Calculated properties

With r²SCAN, we obtain for rhombohedral double perovskite TaBiBa2O6 ((10-10) biaxial strain, ε = -1%) a lowest Γ-point phonon frequency excluding acoustic modes (imaginary reported as negative) of 56.67 cm-1, a mean high-frequency relative permittivity of 5.152 and a n∞ (orientational average) of 2.270.
Calculations on tetragonal Ag2AuTi (space group I4/mmm) with PBEsol yield a lowest Γ-point phonon frequency excluding acoustic modes (imaginary reported as negative) of 112.5 cm-1.
Calculations on monoclinic zinc pyroarsenate (space group C2/m) (at the lattice parameters of Mn2As2O7) with PBEsol yield a lowest Γ-point phonon frequency excluding acoustic modes (imaginary reported as negative) of -74.93 cm-1.
With vdW-DF-cx, we obtain for LaHBrI (space group R3m) (at 2 GPa) a lowest Γ-point phonon frequency excluding acoustic modes (imaginary reported as negative) of 92.61 cm-1.
Calculations on rhombohedral SrBaF2 (space group R-3m) ((0001) biaxial strain, ε = +1.5%) with BLYP yield a lowest Γ-point phonon frequency excluding acoustic modes (imaginary reported as negative) of 64.16 cm-1.
With PET-MAD-S 1.6 (machine-learned potential), we obtain for BaPdZnGa (space group R3m) a lowest Γ-point phonon frequency excluding acoustic modes (imaginary reported as negative) of 62.21 cm-1.
Calculations on zinc-blende AlAs (space group F-43m) (-1% biaxial strain in the (111) plane) with PBEsol yield a lowest Γ-point phonon frequency excluding acoustic modes (imaginary reported as negative) of 357.6 cm-1, a mean high-frequency relative permittivity of 9.472, a n∞ (orientational average) of 3.078 and a refractive index difference ne − no of 0.021. In the lab, unstrained AlAs (F-43m) shows an electronic permittivity of 8.16. In the lab, unstrained AlAs (zincblende, F-43m) shows a refractive index of 3.2 (298 K).
With MACE-MPA-0 (machine-learned potential), we obtain for orthorhombic NbWC2 (space group Pmm2) a lowest Γ-point phonon frequency excluding acoustic modes (imaginary reported as negative) of 138.3 cm-1.
Calculations on tetragonal zinc germanium diphosphide (space group P-4m2) (+3% (001) biaxial strain, out-of-plane dimension fixed) with PBEsol yield a lowest Γ-point phonon frequency excluding acoustic modes (imaginary reported as negative) of 96.89 cm-1.
With HSE06, we obtain for tetragonal InCrHf2 (space group P4/mmm) a lowest Γ-point phonon frequency excluding acoustic modes (imaginary reported as negative) of 77.42 cm-1.
With r²SCAN, we obtain for orthorhombic InLaSe3 (space group Pnma) a lowest Γ-point phonon frequency excluding acoustic modes (imaginary reported as negative) of 35.01 cm-1.
Calculations on TiCo4Cu3 (space group I4/mmm) (on the lattice of TiCo4Al3) with PBEsol yield a lowest Γ-point phonon frequency excluding acoustic modes (imaginary reported as negative) of 42.27 cm-1.
With SG4, we obtain for orthorhombic K3F2Br (space group Immm) (uniaxial strain ε = +4.5% along [100]) a lowest Γ-point phonon frequency excluding acoustic modes (imaginary reported as negative) of 41.86 cm-1, a mean high-frequency relative permittivity of 2.196 and a n∞ (orientational average) of 1.482.
With vdW-DF3-opt2, we obtain for CaHOF (space group R3m) (-0.8% biaxial strain in the (0001) plane) a lowest Γ-point phonon frequency excluding acoustic modes (imaginary reported as negative) of 241.9 cm-1.
With r²SCAN, we obtain for AuZrAsO5 (space group C2/c) a lowest Γ-point phonon frequency excluding acoustic modes (imaginary reported as negative) of -137.7 cm-1, a mean high-frequency relative permittivity of 4.203 and a n∞ (orientational average) of 2.050.
With r²SCAN, we obtain for monoclinic silicon(IV) oxide (space group C2) (uniaxial [100] strain of +1.5%, laterally clamped) a lowest Γ-point phonon frequency excluding acoustic modes (imaginary reported as negative) of 61.12 cm-1, a mean high-frequency relative permittivity of 1.968 and a n∞ (orientational average) of 1.403. Measurements on unstrained SiO2 (amorphous) find a refractive index of 1.46 (glass). Measurements on unstrained SiO2 (phase not stated) find an electronic permittivity of 2.3 (square of refractive index).